DFT results

Task: estimate the CHGNet 0.3.0 (machine-learned potential) result for monoclinic MgSn5O6 [Cm] (ε = +2.4% along [010], all other strain components zero).
Answer: strain energy Es 3.087 meV atom⁻¹ and uniaxial stress σ (positive in tension) 2.066 GPa

Q: What does PET-OMat-S (machine-learned potential) give for tetragonal BaNi2GeSn [I4mm] (uniaxially strained by +1% along [110])?
A: The average volume per atom is 22.2 Å3/atom.

Task: estimate the DFT-PBE result for rhombohedral ZnSnO3 [R32].
Answer: electron effective mass 0.17 mₑ

Task: estimate the optB86b-vdW result for monoclinic Ga3AlN4 [Pm].
Answer: electron effective mass 0.21 mₑ

Q: What does PBEsol0 give for rhombohedral Mg2TiSiO6 [R3]?
A: The calculated minimum direct band gap is 5.894 eV.

Task: estimate the Stillinger-Weber (force field) result for cubic Hg4TeSe3 [P-43m] (remark: without LO-TO splitting).
Answer: highest-frequency Γ mode without LO–TO splitting 211 cm⁻¹

Task: estimate the DFT-PBEsol result for WSe3 [P4/nmm].
Answer: formation energy from the elements 0.23 eV atom⁻¹

Task: estimate the SCAN result for orthorhombic Hf2WRuN4 [Pmmm].
Answer: density of states within about 0.2 eV of the Fermi energy 0.438 states/eV per atom

Task: estimate the DFT-PBEsol result for cubic Cu2NiSn [F-43m].
Answer: density of states within about 0.2 eV of the Fermi energy 0.395 states/eV per atom and Fermi velocity averaged over the Fermi surface 8.266 10⁵ m/s

Task: estimate the PBE+D3(BJ) result for Cs2AgInCl6 double perovskite [Fm-3m].
Answer: calculated minimum direct band gap 0.896 eV

Task: estimate the GFN1-xTB (tight binding) result for monoclinic W4S5Se3 [Cm] (uniaxially strained by -1% along [001]) (remark: doubtful).
Answer: electron effective mass 0.78 mₑ

Task: estimate the AM05 result for monoclinic HfZr4VN6 [Pm].
Answer: net magnetization 0.06 μB per atom

Task: estimate the PET-OMat-S (machine-learned potential) result for tetragonal ThInTe [P4/nmm].
Answer: B0 64 GPa

Task: estimate the PET-MAD-S 1.6 (machine-learned potential) result for rhombohedral KNbSe3 [R3m] (pressurized to 3 GPa).
Answer: average volume per atom 26.0 Å3/atom

Q: What does DFT (LDA) give for orthorhombic SiSn [Pmma] (-0.8% (001) biaxial strain)?
A: The strain energy Es is 1.015 meV atom⁻¹ and the ⟨σ∥⟩ (tension positive) is -0.725 GPa.

Q: What does rVV10 give for SnGe4SeTe4 [R3m] (+1.2% biaxial strain in the (0001) plane)?
A: The c-axis lattice parameter is 54.80 Å, the volumetric mass density is 5.594 g/cm³, the average nearest-neighbor distance ⟨dNN⟩ is 2.895 Å, the minimum first-shell distance around Se is 2.885 Å, the first-shell Se bond distance (max.) is 3.213 Å and the out-of-plane strain normal to (0001) is -1.327 %.

Q: What does SevenNet-l3i5 (machine-learned potential) give for Hf3ZrO8 [P-42m]?
A: The average volume per atom is 11.4 Å3/atom.

Task: estimate the DFT-PBEsol result for NiCdO4 [Imma] (at 6 GPa).
Answer: first-shell Ni bond distance (max.) 1.875 Å and relative volume variation -14.40 %

Task: estimate the DFT (LDA) result for hexagonal AlMoCo6 [P-6m2] (+1.6% (11-20) biaxial strain).
Answer: net magnetization 0.56 μB per atom

Task: estimate the PBE+D3(BJ) result for hexagonal InB2N3 [P-6m2].
Answer: average volume per atom 11.6 Å3/atom

Task: estimate the PBE+D3(BJ) result for monoclinic HfSSe [P2/m] (+0.75% (100) biaxial strain).
Answer: a 5.925 Å, lattice parameter b 3.689 Å, c-axis lattice parameter 6.375 Å, volumetric mass density 6.902 g/cm³, average nearest-neighbor distance ⟨dNN⟩ 2.590 Å and minimum first-shell distance around S 2.550 Å

Task: estimate the optB88-vdW result for orthorhombic Pb3S2Se [Immm] (uniaxially strained by -1.5% along [100]).
Answer: average volume per atom 28.4 Å3/atom

Q: What does PBE0@PBE give for tetragonal GaAl2P3 [I-4m2] (-1% (100) biaxial strain)?
A: The calculated minimum direct band gap is 3.154 eV.

Q: What does PET-OMAD-S+D3(BJ) (machine-learned potential) give for willemite-II Si3N4 (-4.5% (110) biaxial strain)?
A: The average volume per atom is 8.9 Å3/atom.
As measured, unstrained Si3N4 (P63/m) has a volume of 10.39 Å³/atom (200 K, diffraction).